Calculated properties

crystal & space group & system & functional & result & experiment \\
\hline
titanite-type CaGe2O5 & C2/c & Se incorporated on the O sublattice (site 1 of 3), substituted fraction x = 1/20 & HSE06 & unit cell dimension a 6.728 angstrom; b lattice parameter 8.926 angstrom; cell length c 7.164 angstrom; ⟨dNN⟩ (dopant site, 2-fold coordination) 2.373 angstrom; relative change in volume per atom 6.525 % & - \\
CoPt8 & I4/mmm & - & PBEsol & unit cell dimension a 8.246 angstrom; cell length c 3.872 angstrom; crystal density 20.43 g/cm^3; mean NN distance 2.698 angstrom; min. internuclear distance 2.680 angstrom & - \\
O7SrV3 & Pmmn & - & HSE06 & unit cell dimension a 5.278 angstrom; b lattice parameter 10.38 angstrom; cell length c 5.615 angstrom & a = 5.297, b = 10.53, c = 5.309 Å (275 K, diffraction, on the paper's own axes) \\
MgY3Pd4 & P4/mmm & - & r²SCAN & unit cell dimension a 4.866 angstrom; cell length c 6.826 angstrom & - \\